Co3ZnF8 [P2/m, #10] by PBE → cell volume per atom 12.0 Å³ per atom
TaVN2 [P4/mmm, #123] by optB88-vdW → cell volume per atom 10.0 Å³ per atom
Ni8GeSi3 [Pm, #6], uniaxially strained by -2.4% along [001] by PBE → cell volume per atom 11.3 Å³ per atom
CdMn2SnO6 [R3, #146] by BLYP → cell volume per atom 12.4 Å³ per atom
Ca2MgZn3O6 [R3], -3% biaxial strain in the (0001) plane by rigid-ion Morse (force field) → cell volume per atom 13.2 Å³ per atom
PdNi3Ge2Si2 [Pm], +1.5% biaxial strain in the (010) plane by r2SCAN → cell volume per atom 13.4 Å³ per atom
BaSrF2Cl2 [R-3m, #166] by PET-MAD-S 1.6 (machine-learned potential) → cell volume per atom 25.6 Å³ per atom
NbSnTe4 [P3m1, #156] by PBE+D3(BJ) → cell volume per atom 28.0 Å³ per atom
YScTa2O8 [P2, #3], biaxial ε∥ = +1.5%, (010) plane by r2SCAN → cell volume per atom 12.4 Å³ per atom
As3Se2S [P-3m1, #164], at 5 GPa by PET-OMat-S (machine-learned potential) → cell volume per atom 19.5 Å³ per atom
trimagnesium diantimonide [P-3m1, #164], biaxial ε∥ = -1%, (11-20) plane by MS2 → cell volume per atom 25.6 Å³ per atom [experiment: unstrained Mg3Sb2 (P-3m1): volume 26.18 Å³/atom (diffraction)]
Ge2C [P3m1, #156], at 4 GPa by GFN1-xTB (tight binding) → cell volume per atom 15.8 Å³ per atom
Zn5SSe3Te [Imm2], -1.6% biaxial strain in the (001) plane by RPBE → cell volume per atom 25.5 Å³ per atom
InGaAsSb [I-4m2] by PBE → cell volume per atom 29.8 Å³ per atom
cubic spinel zinc indate, uniaxially strained by +1% along [110] by PBEsol → cell volume per atom 12.8 Å³ per atom
alpha-quartz silicon(IV) oxide by AM05+U → cell volume per atom 13.3 Å³ per atom [experiment: volume 12.56 Å³/atom (diffraction)]